Computed values

We ran PBEsol on La3Ti2N3O4 [I-4m2] and found that its a-axis length is 3.904 angstrom, its unit-cell edge length c is 20.53 angstrom, its mass density is 6.563 g/cm^3, its nearest-neighbor distance averaged over all atoms is 2.132 angstrom, its min. La–1NN distance is 2.331 angstrom and its distance from La to its farthest first-shell neighbor is 2.912 angstrom. When K2AuInI6 [P4/mmm] (at 6 GPa) is calculated with PBE, the a-axis length is 5.592 angstrom, the unit-cell edge length c is 11.21 angstrom, the mass density is 5.457 g/cm^3, the nearest-neighbor distance averaged over all atoms is 2.993 angstrom, the min. Au–1NN distance is 2.796 angstrom and the distance from Au to its farthest first-shell neighbor is 2.814 angstrom. We ran PBE on kyanite (Al₂SiO₅) and found that its a-axis length is 5.636 angstrom, its b lattice parameter is 7.205 angstrom, its unit-cell edge length c is 7.935 angstrom, its mass density is 3.547 g/cm^3, its nearest-neighbor distance averaged over all atoms is 1.733 angstrom and its min. O–1NN distance is 1.637 angstrom. Measurements on it find a = 7.12, b = 7.848, c = 5.574 Å (single crystal, single-crystal X-ray diffraction, on the paper's own axes) and a density of 3.68 g/cm³ (kyanite, mean specific gravity of gem material). When Al₂AsSb [P3m1] (under uniaxial strain of +2% in the [0001] direction) is calculated with PBE, the a-axis length is 4.201 angstrom, the unit-cell edge length c is 7.089 angstrom, the mass density is 3.842 g/cm^3, the nearest-neighbor distance averaged over all atoms is 2.560 angstrom, the min. Al–1NN distance is 2.525 angstrom and the distance from Al to its farthest first-shell neighbor is 2.726 angstrom. We ran PBEsol on Fe2Ni [P-3m1] and found that its a-axis length is 2.484 angstrom, its unit-cell edge length c is 6.180 angstrom, its mass density is 8.567 g/cm^3 and its nearest-neighbor distance averaged over all atoms is 2.482 angstrom. We ran PBEsol on CrTiNbN3 [P-3m1] (+3.6% uniaxial strain along [0001]) and found that its a-axis length is 2.974 angstrom, its unit-cell edge length c is 14.94 angstrom, its mass density is 6.817 g/cm^3, its nearest-neighbor distance averaged over all atoms is 2.104 angstrom, its min. N–1NN distance is 2.059 angstrom and its distance from N to its farthest first-shell neighbor is 2.194 angstrom. When orthorhombic GeS [Pnma] (-1% uniaxial strain along [010]) is calculated with rev-vdW-DF2, the a-axis length is 10.56 angstrom, the b lattice parameter is 3.650 angstrom, the unit-cell edge length c is 4.314 angstrom, the mass density is 4.180 g/cm^3, the nearest-neighbor distance averaged over all atoms is 2.457 angstrom and the min. Ge–1NN distance is 2.457 angstrom. When GeS (Pnma) is measured, a = 10.481, b = 3.646, c = 4.299 Å (diffraction, on the paper's own axes). When unstrained GeS (orthorhombic, B16 type, Pnma) is measured, the density is 4.2 g/cm³. When sodium chromium oxide (NaCrO₂) [C2/m] (under uniaxial strain of +1.5% in the [001] direction) is calculated with PBEsol, the a-axis length is 5.027 angstrom, the b lattice parameter is 2.977 angstrom, the unit-cell edge length c is 5.677 angstrom, the mass density is 4.409 g/cm^3, the nearest-neighbor distance averaged over all atoms is 2.089 angstrom and the min. Cr–1NN distance is 2.003 angstrom. We ran PBE on TiWCo4 [F-43m] (+2.25% biaxial strain in the (111) plane) and found that its a-axis length is 6.685 angstrom, its mass density is 10.40 g/cm^3, its nearest-neighbor distance averaged over all atoms is 2.456 angstrom, its min. Ti–1NN distance is 2.723 angstrom, its distance from Ti to its farthest first-shell neighbor is 2.905 angstrom and its out-of-plane strain ε⊥ for the (111) orientation is -1.533 %. When Al₇PAs₆ [R3m] (under uniaxial strain of +1.2% in the [0001] direction) is calculated with PBE, the a-axis length is 4.019 angstrom, the unit-cell edge length c is 69.87 angstrom, the mass density is 3.412 g/cm^3, the nearest-neighbor distance averaged over all atoms is 2.462 angstrom, the min. As–1NN distance is 2.474 angstrom and the distance from As to its farthest first-shell neighbor is 2.497 angstrom. We ran PBEsol on CoNiB [Fmmm] (under an applied pressure of 8 GPa) and found that its a-axis length is 4.109 angstrom, its b lattice parameter is 6.884 angstrom, its unit-cell edge length c is 6.928 angstrom, its mass density is 8.706 g/cm^3, its nearest-neighbor distance averaged over all atoms is 2.079 angstrom and its min. B–1NN distance is 2.055 angstrom. We ran PBEsol on rock-salt InSb [Fm-3m] (+0.5% uniaxial strain along [111]) and found that its a-axis length is 6.039 angstrom, its mass density is 7.135 g/cm^3, its nearest-neighbor distance averaged over all atoms is 3.019 angstrom, its min. In–1NN distance is 3.019 angstrom, its distance from In to its farthest first-shell neighbor is 3.019 angstrom and its strain averaged over the two transverse directions is -0.247 %. Experiment gives unstrained InSb (F-43m) a density of 5.76 g/cm³ (solid at its melting point). When HfTiCu₂Ge₂ [I4mm] ((110) biaxial strain, ε = +1.2%) is calculated with PBEsol, the a-axis length is 3.698 angstrom, the unit-cell edge length c is 13.38 angstrom, the mass density is 9.053 g/cm^3, the nearest-neighbor distance averaged over all atoms is 2.566 angstrom, the min. Cu–1NN distance is 2.516 angstrom and the distance from Cu to its farthest first-shell neighbor is 2.956 angstrom. When α-NaOH [Cmcm] is calculated with PBE, the a-axis length is 3.436 angstrom, the b lattice parameter is 11.47 angstrom, the unit-cell edge length c is 3.421 angstrom, the mass density is 1.971 g/cm^3, the nearest-neighbor distance averaged over all atoms is 1.426 angstrom and the min. O–1NN distance is 0.973 angstrom. In the lab, it shows a = 3.404 Å (alpha, orthorhombic, 300 K, Cmcm setting, synchrotron powder X-ray diffraction, on the paper's own axes) and a density of 2.03 g/cm³. We ran PBE on Ni₂GeSi [P2₁/m] (under an applied pressure of 4 GPa) and found that its a-axis length is 5.256 angstrom, its b lattice parameter is 3.378 angstrom, its unit-cell edge length c is 5.702 angstrom, its mass density is 7.154 g/cm^3, its nearest-neighbor distance averaged over all atoms is 2.302 angstrom and its min. Ni–1NN distance is 2.275 angstrom. We ran PBE on a sheet of SrHfTe6 and found that its a-axis length is 4.353 angstrom, its nearest-neighbor distance averaged over all atoms is 3.095 angstrom and its geometric thickness (center to center of the outermost atoms) is 9.285 angstrom. We ran r²SCAN on Ru4GeSi3 [R3] (+3% biaxial strain in the (0001) plane) and found that its a-axis length is 6.885 angstrom, its unit-cell edge length c is 8.157 angstrom, its mass density is 8.347 g/cm^3, its nearest-neighbor distance averaged over all atoms is 2.403 angstrom, its min. Si–1NN distance is 2.404 angstrom and its distance from Si to its farthest first-shell neighbor is 3.042 angstrom. When Sn₂S₃Se [P3m1] is calculated with PBE+D3(BJ), the a-axis length is 3.713 angstrom, the unit-cell edge length c is 23.48 angstrom, the mass density is 4.888 g/cm^3, the nearest-neighbor distance averaged over all atoms is 2.614 angstrom, the min. Se–1NN distance is 2.692 angstrom and the distance from Se to its farthest first-shell neighbor is 2.694 angstrom. We ran PBEsol on zirconium titanate (ZrTiO₄) [Pmn2₁] ((010) biaxial strain, ε = -1.6%) and found that its a-axis length is 3.830 angstrom, its b lattice parameter is 6.313 angstrom, its unit-cell edge length c is 9.117 angstrom, its mass density is 3.060 g/cm^3, its nearest-neighbor distance averaged over all atoms is 1.875 angstrom and its min. Ti–1NN distance is 1.774 angstrom. Experiment gives unstrained ZrTiO4 (orthorhombic, Pbcn) a density of 5.15 g/cm³ (theoretical density from unit cell). We ran PBE on MnCu₇Sb₄ [Amm2] (under uniaxial strain of +2% in the [001] direction) and found that its a-axis length is 4.006 angstrom, its b lattice parameter is 7.984 angstrom, its unit-cell edge length c is 12.67 angstrom, its mass density is 8.087 g/cm^3, its nearest-neighbor distance averaged over all atoms is 2.649 angstrom and its min. Mn–1NN distance is 2.609 angstrom. We ran PBE on HfZr2GeO8 [P-4m2] (at 16 GPa) and found that its a-axis length is 3.478 angstrom, its unit-cell edge length c is 10.30 angstrom, its mass density is 7.482 g/cm^3, its nearest-neighbor distance averaged over all atoms is 2.000 angstrom and its average distance from the Ge site to its 4 nearest neighbors is 1.953 angstrom. We ran r²SCAN on rock-salt strontium monoxide [Fm-3m] (under an applied pressure of 10 GPa) and found that its a-axis length is 5.021 angstrom, its mass density is 5.438 g/cm^3, its nearest-neighbor distance averaged over all atoms is 2.510 angstrom, its min. O–1NN distance is 2.510 angstrom, its distance from O to its farthest first-shell neighbor is 2.510 angstrom and its relative volume change is -8.389 %. In the lab, SrO (Fm-3m) at ambient pressure shows a = 5.16 Å (powder, X-ray diffraction). In the lab, SrO (cubic, Fm-3m) at ambient pressure shows a density of 4.99 g/cm³ (single crystal, 300 K). We ran PBEsol on Ti2PdZn [P4/mmm] (-2% biaxial strain in the (001) plane) and found that its a-axis length is 3.125 angstrom, its unit-cell edge length c is 6.139 angstrom, its mass density is 7.408 g/cm^3, its nearest-neighbor distance averaged over all atoms is 2.687 angstrom, its min. Zn–1NN distance is 2.683 angstrom and its distance from Zn to its farthest first-shell neighbor is 3.125 angstrom. When NbSiC₂ [P6₃mc] (under an applied pressure of 16 GPa) is calculated with PBE, the a-axis length is 3.149 angstrom, the unit-cell edge length c is 10.76 angstrom, the mass density is 5.211 g/cm^3, the nearest-neighbor distance averaged over all atoms is 1.917 angstrom, the min. Nb–1NN distance is 2.013 angstrom and the distance from Nb to its farthest first-shell neighbor is 2.149 angstrom. When TaWTi₂N₄ [P3m1] (under uniaxial strain of +0.8% in the [0001] direction) is calculated with PBEsol, the a-axis length is 2.872 angstrom, the unit-cell edge length c is 22.32 angstrom, the mass density is 10.76 g/cm^3, the nearest-neighbor distance averaged over all atoms is 2.157 angstrom, the min. Ta–1NN distance is 2.201 angstrom and the distance from Ta to its farthest first-shell neighbor is 2.226 angstrom. When In₃GaTe₄ [I422] ((110) biaxial strain, ε = -3%) is calculated with r²SCAN, the a-axis length is 8.427 angstrom, the unit-cell edge length c is 6.971 angstrom, the mass density is 6.210 g/cm^3, the nearest-neighbor distance averaged over all atoms is 2.980 angstrom, the min. Te–1NN distance is 2.806 angstrom and the distance from Te to its farthest first-shell neighbor is 2.824 angstrom. We ran r²SCAN on Hf₂SnSiO₈ [I-4m2] and found that its a-axis length is 6.679 angstrom, its unit-cell edge length c is 6.377 angstrom, its mass density is 7.377 g/cm^3, its nearest-neighbor distance averaged over all atoms is 1.834 angstrom, its min. Sn–1NN distance is 1.912 angstrom and its distance from Sn to its farthest first-shell neighbor is 1.912 angstrom. We ran LDA on Ag₅NiSn₂ [Pmm2] and found that its a-axis length is 4.566 angstrom, its b lattice parameter is 5.714 angstrom, its unit-cell edge length c is 5.099 angstrom, its mass density is 10.43 g/cm^3, its nearest-neighbor distance averaged over all atoms is 2.771 angstrom and its min. Ni–1NN distance is 2.684 angstrom. We ran r²SCAN on LiAc₄HgGe₂ [R-3m] and found that its a-axis length is 5.590 angstrom, its unit-cell edge length c is 27.52 angstrom, its mass density is 8.435 g/cm^3, its nearest-neighbor distance averaged over all atoms is 3.372 angstrom, its min. Ac–1NN distance is 3.345 angstrom and its distance from Ac to its farthest first-shell neighbor is 3.965 angstrom. When LuAu₂In [Fm-3m] is calculated with PBEsol, the a-axis length is 6.798 angstrom, the mass density is 14.46 g/cm^3 and the nearest-neighbor distance averaged over all atoms is 2.943 angstrom. Experimentally, it has a = 6.822 Å (Heusler type, 298 K, cubic cell doubled relative to CsCl cell). We ran PBEsol on BaPbZr₂O₆ [P4/mmm] (under uniaxial strain of -1.5% in the [110] direction) and found that its a-axis length is 4.150 angstrom, its unit-cell edge length c is 8.350 angstrom, its mass density is 7.195 g/cm^3, its nearest-neighbor distance averaged over all atoms is 2.241 angstrom, its min. Pb–1NN distance is 2.903 angstrom and its distance from Pb to its farthest first-shell neighbor is 2.966 angstrom. We ran r²SCAN on a two-dimensional crystal of Hf₂S₃Se and found that its a-axis length is 3.679 angstrom, its b lattice parameter is 6.370 angstrom, its nearest-neighbor distance averaged over all atoms is 2.565 angstrom and its geometric thickness (center to center of the outermost atoms) is 3.026 angstrom.